Formula  Space group  Case  Functional  Remark  Work function φ [eV]  experiment
Al1 C1 Ta2(11-20) surface  R-3m, #166  film 4.6 angstroms in thickness  GGA-PBE  -  3.40  -
As1 B3 P1 Sb1(11-20) surface  P3m1, #156  film 5.1 angstroms in thickness  DFT-LDA  -  5.69  -
AuCuSn8  C222  (010) surface, 5.8 Å film  r²SCAN  -  3.85  -
Co1 Fe2 Pd1(1 1 0) surface  P4/mmm, #123  film 7.6 angstroms in thickness  GGA-PBEsol  -  4.78  -
gallium (Ga)  Cmce, #64  (0 0 1) face, film 9.0 angstroms in thickness  GGA-PBEsol  -  4.18  Ga (Cmce): work function = 4.12 eV (photoelectric)
Pt1 Si1 Zr1(0 1 0) surface  Pnma, #62  film 5.9 angstroms in thickness  GGA-PBE  -  4.39  -
Hf2 Pd1(1 0 0) surface  I4/mmm, #139  film 6.5 angstroms in thickness  r2SCAN+D3(BJ)  -  3.44  -
cobalt (Co)  Fm-3m, #225  (0 0 1) face, film 19.3 angstroms in thickness  vdW-DF-cx  -  4.46  Co (fcc, Fm-3m): work function = 5 eV
dhcp palladium(10-10) surface  -  film 4.7 angstroms in thickness  GGA-PBEsol  -  5.36  Pd (fcc (A1), Fm-3m): work function = 4.99 eV
Pt1 Si1 Ti1(0 0 1) surface  Pnma, #62  film 7.3 angstroms in thickness  GGA-PBEsol  -  4.32  -
Ge1 Pd2 Sn1(1 0 0) surface  Pmn21, #31  film 7.1 angstroms in thickness  GGA-PBEsol  -  4.49  -
hcp osmium(10-10) surface  -  film 14.2 angstroms in thickness  GGA-PBEsol  -  5.23  work function = 5.34 eV (single crystal, (10-10) face)
tungsten diphosphide (WP2)  C2/m, #12  (1 0 0) face, film 11.1 angstroms in thickness  vdW-DF2  -  4.67  -
N4 Nb3 Ta1(1 0 0) surface  Imm2, #44  film 4.4 angstroms in thickness  GGA-PBEsol  -  4.07  -
hexagonal close-packed ruthenium(0001) surface  -  film 4.2 angstroms in thickness  MS2  -  5.11  work function = 5.52 eV (single crystal, (0001) face, photoemission)
Nb1 P1 S1(0 0 1) surface  Immm, #71  film 18.0 angstroms in thickness  r²SCAN  -  5.30  -
graphite (carbon)  P63/mmc, #194  2D sheet, 3 layers thick  optB88-vdW  -  4.51  C (graphene monolayer, P63/mmc): work function = 4.4 eV (monolayer, UPS)
modified-fluorite ruthenium dioxide(1 1 0) surface  -  film 6.8 angstroms in thickness  AM05  -  4.69  RuO2 (P42/mnm): work function = 5 eV
Hf1 N4 Nb1 Zr2(11-20) surface  P-6m2, #187  film 6.2 angstroms in thickness  GGA-PBE  -  3.23  -
rocksalt lanthanum monoselenide(1 1 0) surface  -  film 6.3 angstroms in thickness  GGA-PBE  -  2.44  -
Au1 Co1 Si2(1 0 0) surface  Pmn21, #31  film 3.5 angstroms in thickness  GGA-PBE  -  4.74  -
As1 P1 Ta2  -  thin (010)-oriented layer, approximately 8 Å in thickness, {100}-oriented in the parent tetragonal frame, bismuth in place of the outermost arsenic  DFT-LDA  -  4.63  -
NiAl  -  (110) film, about 14 Å thick, with Ge for the outermost Al  vdW-DF-C09  -  4.67  -
Al2 Cu3(0 0 1) surface  C2/m, #12  film 15.5 angstroms in thickness  r²SCAN  -  4.45  -
Al4 Cu1(0 0 1) surface  Immm, #71  film 21.1 angstroms in thickness  RPBE+D3  -  3.89  -
Ge1 Si1 W1(1 0 0) surface  I4mm, #107  film 8.1 angstroms in thickness  GGA-PBE  -  4.83  -
Ca2PdCd  -  (010) film, about 8 Å thick (on the ordered crystal's own axes), with Ba for the outermost Ca  GGA-PBEsol  -  2.40  -
nickel monosilicide (NiSi)  Pmmn, #59  (0 1 0) face, film 9.8 angstroms in thickness  r²SCAN  -  4.99  NiSi (Pnma): work function = 4.84 eV
Pt1 Se1 Te1  P3m1, #156  2D sheet, 4 layers thick  GGA-PBE  doubtful  5.14  -
Cu2 La1(11-20) surface  P6/mmm, #191  film 10.7 angstroms in thickness  GGA-PBEsol  -  3.47  -
WSiC2  P63mc  (11-20) surface, 6.2 Å film  GGA-PBEsol  -  4.84  -
Ni1 Pd1 Si2(0 1 0) surface  Pmn21, #31  film 10.7 angstroms in thickness  r²SCAN  -  4.81  -